Simulation summary

1. Na2LaTlI6 in R3, under 3 GPa: vdW-DF cell volume per atom 39.3 Å^3/atom
2. TaNi3 in Pm-3n: hybrid DFT (HSE06) cell volume per atom 12.2 Å^3/atom; vs measured: TaNi3 (Pmmn): volume 12.22 Å³/atom (diffraction)
3. Ti4ZrN4 in I4/m: DFT (r2SCAN) cell volume per atom 11.1 Å^3/atom
4. delafossite AgInO2 in R-3m: optB86b-vdW cell volume per atom 14.9 Å^3/atom; vs measured: volume 14.63 Å³/atom (diffraction)
5. Bi4Sb2S3 in P-3m1, +0.75% biaxial strain parallel to (0001): PET-OMat-S+D3(BJ) (machine-learned potential) cell volume per atom 28.0 Å^3/atom
6. CsKPdCl4 in Pmmm: HISS cell volume per atom 33.8 Å^3/atom
7. SrZrSi2O7 in C2, +1% biaxial strain in the (001) plane: DFT (PBEsol) cell volume per atom 13.0 Å^3/atom; vs measured: unstrained SrZrSi2O7 (P21/c): volume 13.28 Å³/atom (295 K, diffraction)
8. InTa3B8 in P6/mmm: hybrid DFT (HSE06) cell volume per atom 10.4 Å^3/atom